DFT results

GaAl2BN4 [Ama2, no. 40] by PBE+D3(BJ) (remark: doubtful: it includes the strain energy of another functional's geometry) → formation energy -0.97 eV per atom
WNbSe2Te2 [P3m1, no. 156] by PBE+D3(BJ) → formation energy -0.45 eV per atom
GdNi4As12 [Im-3, no. 204] by PBE+U → formation energy -0.27 eV per atom
HfNb3Si4 [Pmmn, no. 59] by GGA-PBEsol → formation energy -0.44 eV per atom
Pt4Bi7Sb [R3, no. 146] by PET-OMat-S (machine-learned potential) → formation energy -0.22 eV per atom
KYSn2O6 [Amm2, no. 38], started as Cm by SCAN → formation energy -2.36 eV per atom
In2Al2GaAs5 [C2, no. 5] by GGA-PBEsol → formation energy -0.31 eV per atom
Ti2WGe6 [C222] by MACE-MPA-0 (machine-learned potential) → formation energy -0.27 eV per atom
InVTe4 [P-6m2, no. 187] by PBE+D3(BJ) → formation energy -0.08 eV per atom
Ni2In-type Mg2Sn [P63/mmc] by revTPSS → formation energy -0.17 eV per atom; vs measured: Mg2Sn (antifluorite, Fm-3m): formation enthalpy = -76.57 kJ/mol (300 K)
Ni2SiGe [P4/mmm, no. 123] by LDA → formation energy -0.23 eV per atom
ZnAl2SiO6 [P4/mmm] by GGA-PBEsol → formation energy -1.36 eV per atom
Pb2Si2CGe3 [Cmm2] by SevenNet-l3i5 (machine-learned potential) → formation energy 0.41 eV per atom
V2W3N5 [P-6m2, no. 187] by GGA-PBE → formation energy -0.55 eV per atom
BiVN2Br2 [Amm2, no. 38] by r²SCAN+rVV10 (remark: doubtful: it includes the strain energy of another functional's geometry) → formation energy 0.43 eV per atom
Sr3TiRuO7 [I4mm] by GGA-PBE → formation energy -2.55 eV per atom
Mg5S3Se2 [R3m, no. 160] by MACE-MPA-0 (machine-learned potential) → formation energy -1.35 eV per atom
W2MoCrN4 [P3m1, no. 156] by r²SCAN → formation energy -0.39 eV per atom
MgH4As2O8 [P-1, no. 2] by SevenNet-0 (machine-learned potential) → formation energy -1.38 eV per atom
ScAu2 [I4/mmm] by MACE-MPA-0 (machine-learned potential) → formation energy -0.82 eV per atom; vs measured: formation enthalpy = -250.2 kJ/mol (high-temperature direct synthesis calorimetry)
CoPt2Si6 [I4/mmm] by PET-OMat-S (machine-learned potential) → formation energy -0.44 eV per atom
V2IrNiSi2 [R3m, no. 160] by PET-OMat-S (machine-learned potential) → formation energy -0.22 eV per atom
SbNbH8 [C2/m, no. 12] by PET-MAD-S 1.6 (machine-learned potential) (remark: doubtful: it includes the strain energy of another functional's geometry) → formation energy 0.62 eV per atom
Sn2GeSi5 [Cm] by PET-MAD-S 1.6 (machine-learned potential) → formation energy 0.13 eV per atom